vdW-DF3-opt2 gives copper a volume per atom of 12 A^3/atom. As measured, Cu (Fm-3m) has a volume of 11.81 Å³/atom (diffraction).

HSE06 predicts that monoclinic erbium chloride (space group C2/m, No. 12) has a volume per atom of 35 A^3/atom.

HSE06, corrected for spin-orbit coupling gives scheelite strontium tungstate (space group I4₁/a, No. 88) a calculated bandgap of 6.1 eV.

optB86b-vdW predicts that cubic rubidium borohydride (space group F4̄3m, No. 216) has an E_f of -0.4 eV/atom. As measured, RbBH4 (Fm-3m) has a formation enthalpy of -246 kJ/mol (298 K).

B3LYP predicts that orthorhombic La-Pt compound LaPt (space group Cmcm, No. 63) has an E_f of -1.5 eV/atom. In the lab, LaPt (Cmcm) shows a formation enthalpy of -199 kJ/mol (298 K, high temperature calorimetry).

vdW-DF3-opt2 gives orthorhombic dicalcium cuprate (space group Immm, No. 71) an E_f of -2.4 eV/atom.

rVV10 predicts that black orthorhombic cesium lead iodide (remark: it relaxed far from the starting structure) has an a of 9.255 Å, a b-axis lattice constant of 12.562 Å and a lattice constant c of 8.120 Å. As measured, it has a = 10.434, b = 4.79, c = 17.761 Å (293 K, diffraction, on the paper's own axes).

LAK predicts that rhombohedral La-Ir compound LaIr₃ (space group R3̄m, No. 166) has a magnetization M of 0.0 μB/atom.

rVV10 gives cubic uranium nitride (space group Fm3̄m, No. 225) an a of 4.926 Å. As measured, it has a = 4.889 Å (rock-salt, 298 K).

QSGW predicts that orthorhombic ZrGeTe₄ (space group Cmc2₁, No. 36) (geometry optimized at the r²SCAN+rVV10 level) has a calculated direct band gap of 1.00 eV.

B3LYP predicts that triclinic NaSi₃BO₈ (space group P1̄, No. 2) has a K0 of 73 GPa. As measured, it has a bulk modulus of 69 GPa (reedmergnerite, single crystal, high-pressure X-ray diffraction).

PBE0 gives spinel MnCr2S4 (space group Fd-3m) an E_f of -1.1 eV/atom.

r2SCAN+D3 gives perovskite potassium zinc fluoride an a of 4.031 Å. Experimentally, it has a = 4.05 Å.

r2SCAN+D4 predicts that delafossite AgInO2 (space group R-3m) has a calculated direct band gap of 1.53 eV. In the lab, it shows a smallest direct gap of 3.0 eV (3-layer polytype, powder, diffuse reflectance).

G0W0@HSE06 predicts that orthorhombic cadmium stannate (at the r2SCAN geometry) has a calculated direct band gap of 2.69 eV.

PBE gives monoclinic RbBiGeS₄ (space group P2₁/c, No. 14) a volume per atom of 29 A^3/atom. In experiments on it, the volume is 27.41 Å³/atom (153 K, diffraction).